DFT results

crystal; symmetry; expt.; method; remark; result
AgPdBF6; No. 1; -; HSE; -; "electronic part of the relative permittivity (ε_el) 2.46; refractive index 1.57; birefringence Δn 0.147; reflectance R (hν < E_g) 0.049; electronic polarizability 9.77 Å³ per formula unit"
Na2Ca3Al2F14; I213; -; r²SCAN; -; "electronic part of the relative permittivity (ε_el) 1.98; ionic dielectric constant 5.05; refractive index 1.41; birefringence Δn 0.000; reflectance R (hν < E_g) 0.028; electronic polarizability 15.6 Å³ per formula unit"
HgGeS; P3m1; -; HSE; -; "electronic part of the relative permittivity (ε_el) 11.3; refractive index 3.36; birefringence Δn 0.580; reflectance R (hν < E_g) 0.293; electronic polarizability 13.9 Å³ per formula unit"
Cu2Ba2TeSF2; No. 99; -; r²SCAN; has imaginary modes; "electronic part of the relative permittivity (ε_el) 5.59; refractive index 2.36; birefringence Δn 0.403; reflectance R (hν < E_g) 0.164; electronic polarizability 24.3 Å³ per formula unit; highest longitudinal-optic (LO) polar mode frequency 352 cm-1"
Ho3ScO6; R-3; -; HSE; -; "electronic part of the relative permittivity (ε_el) 3.65; refractive index 1.91; birefringence Δn 0.021; reflectance R (hν < E_g) 0.098; electronic polarizability 15.5 Å³ per formula unit"
NaBa2ReO6; Fm-3m; -; r²SCAN; has imaginary modes; "electronic part of the relative permittivity (ε_el) 4.07; refractive index 2.02; birefringence Δn 0.000; reflectance R (hν < E_g) 0.114; electronic polarizability 17.2 Å³ per formula unit; highest longitudinal-optic (LO) polar mode frequency 749 cm-1"
BaVS3; Cmc21; -; r2SCAN and PBEsol+U; -; "electronic part of the relative permittivity (ε_el) 8.53; ionic dielectric constant 13.1; refractive index 2.92; birefringence Δn 0.427; reflectance R (hν < E_g) 0.240; electronic polarizability 19.9 Å³ per formula unit"
CaGeSiO5; No. 15; -; r²SCAN; -; "electronic part of the relative permittivity (ε_el) 3.27; ionic dielectric constant 7.36; refractive index 1.81; birefringence Δn 0.045; reflectance R (hν < E_g) 0.083; electronic polarizability 8.89 Å³ per formula unit"
Ni2CuTeO6; No. 1; -; r2SCAN+U and HSE06; -; "electronic part of the relative permittivity (ε_el) 4.48; ionic dielectric constant 6.12; refractive index 2.12; birefringence Δn 0.079; reflectance R (hν < E_g) 0.128; electronic polarizability 13.5 Å³ per formula unit"
Ca2FeReO6; P21/c; -; HSE; -; "electronic part of the relative permittivity (ε_el) 6.88; refractive index 2.62; birefringence Δn 0.420; reflectance R (hν < E_g) 0.201; electronic polarizability 18.4 Å³ per formula unit"
O3-type sodium chromium disulfide; -; -; r2SCAN and HSE06; -; "electronic part of the relative permittivity (ε_el) 6.25; ionic dielectric constant 4.15; refractive index 2.50; birefringence Δn 0.568; reflectance R (hν < E_g) 0.184; electronic polarizability 10.9 Å³ per formula unit"
Sr2RhZrO6; C2/m; -; HSE; -; "electronic part of the relative permittivity (ε_el) 5.53; refractive index 2.35; birefringence Δn 0.051; reflectance R (hν < E_g) 0.163; electronic polarizability 18.6 Å³ per formula unit"
zinc disulfate; No. 2; -; HSE; -; "electronic part of the relative permittivity (ε_el) 2.40; refractive index 1.55; birefringence Δn 0.028; reflectance R (hν < E_g) 0.047; electronic polarizability 10.1 Å³ per formula unit"
Ag2SnF7; C2/c; -; r2SCAN and HSE06; -; "electronic part of the relative permittivity (ε_el) 5.39; ionic dielectric constant 7.50; refractive index 2.32; birefringence Δn 1.711; reflectance R (hν < E_g) 0.158; electronic polarizability 19.1 Å³ per formula unit"
ZnMg14CaO16; No. 123; -; r²SCAN; -; "electronic part of the relative permittivity (ε_el) 3.16; ionic dielectric constant 8.52; refractive index 1.78; birefringence Δn 0.011; reflectance R (hν < E_g) 0.078; electronic polarizability 30.8 Å³ per formula unit"
Ca2Ba3Ge2N6; No. 15; -; r²SCAN; -; "electronic part of the relative permittivity (ε_el) 5.50; ionic dielectric constant 14.2; refractive index 2.35; birefringence Δn 0.043; reflectance R (hν < E_g) 0.162; electronic polarizability 33.9 Å³ per formula unit"
CrMn3O8; No. 186; -; r2SCAN+U and HSE06; -; "electronic part of the relative permittivity (ε_el) 7.37; ionic dielectric constant 12.3; refractive index 2.72; birefringence Δn 0.283; reflectance R (hν < E_g) 0.213; electronic polarizability 19.7 Å³ per formula unit"
TlTeF5; No. 62; -; r2SCAN and r2SCAN+rVV10; -; "electronic part of the relative permittivity (ε_el) 2.79; ionic dielectric constant 7.16; refractive index 1.67; birefringence Δn 0.067; reflectance R (hν < E_g) 0.063; electronic polarizability 10.4 Å³ per formula unit"
GdScO3; P63/mmc; GdScO3 (Pnma): refractive index 2.17 (film, ellipsometry at 400 nm); HSE; -; "electronic part of the relative permittivity (ε_el) 3.82; refractive index 1.95; birefringence Δn 0.009; reflectance R (hν < E_g) 0.104; electronic polarizability 8.03 Å³ per formula unit"
Ca3SbBO3; P63/mmc; -; r²SCAN; -; "electronic part of the relative permittivity (ε_el) 4.99; ionic dielectric constant 7.53; refractive index 2.23; birefringence Δn 0.110; reflectance R (hν < E_g) 0.146; electronic polarizability 19.9 Å³ per formula unit"
BaSc2P4O14; No. 2; -; r²SCAN; -; "electronic part of the relative permittivity (ε_el) 2.68; ionic dielectric constant 5.60; refractive index 1.64; birefringence Δn 0.028; reflectance R (hν < E_g) 0.058; electronic polarizability 26.0 Å³ per formula unit"
Ag3PF8; No. 21; -; r2SCAN and r2SCAN+rVV10; has imaginary modes; "electronic part of the relative permittivity (ε_el) 2.51; refractive index 1.58; birefringence Δn 0.021; reflectance R (hν < E_g) 0.051; electronic polarizability 14.3 Å³ per formula unit; highest longitudinal-optic (LO) polar mode frequency 890 cm-1"
Bi2NiGaO6; R3; -; r2SCAN+U and HSE06; -; "electronic part of the relative permittivity (ε_el) 7.23; ionic dielectric constant 23.0; refractive index 2.69; birefringence Δn 0.317; reflectance R (hν < E_g) 0.210; electronic polarizability 19.7 Å³ per formula unit"
silver selenite; No. 14; -; HSE; -; "electronic part of the relative permittivity (ε_el) 4.08; refractive index 2.02; birefringence Δn 0.075; reflectance R (hν < E_g) 0.114; electronic polarizability 10.6 Å³ per formula unit"